First-principles data

PBEsol0 predicts that the (010) surface plane of orthorhombic ZnMg2O3 (space group Immm) (8.6 Å thick layer) has a computed smallest direct gap of 4.661 eV.

HSE06 predicts that the (110) surface plane of cubic BP (9.6 Å thick layer) has a computed smallest direct gap of 2.377 eV. As measured, BP (F-43m) has a smallest direct gap of 4.25 eV (film, photo- and electroreflectance).

HSE06@PBE gives a (100) film of HgZnF4 (about 10 Å thick ({110} on the underlying tetragonal axes)) a computed smallest direct gap of 3.748 eV.

HSE06@PBE predicts that the (010) surface plane of α-HGaO2 (space group Pnma) (4.5 Å thick layer) has a computed smallest direct gap of 4.658 eV. In the lab, HGaO2 (α, orthorhombic, Pnma) shows an optical gap of 5.27 eV (direct allowed, sol-gel film on quartz annealed at 300 C, UV-VIS absorption).

HSE06 predicts that a sheet of 2H-SnS2 (space group P-3m1) (4 layers) has a computed smallest direct gap of 2.517 eV. In the lab, bulk SnS2 (P-3m1) shows a smallest direct gap of 2.88 eV (optical measurement).

r²SCAN+D3(BJ) gives a 2D sheet of rhombohedral Sb2Te3 (space group R-3m) (number of layers: 2) a computed smallest direct gap of 0.626 eV.

PBEsol predicts that the (110) surface plane of cubic CdO (space group F-43m) (10.8 Å thick layer) has a computed smallest direct gap of 0.431 eV. Measurements on bulk CdO (cubic, Fm-3m) find a smallest direct gap of 2.27 eV.

HSE06 predicts that orthorhombic NbTaO5 (space group Pmn2_1) has a computed smallest direct gap of 4.287 eV.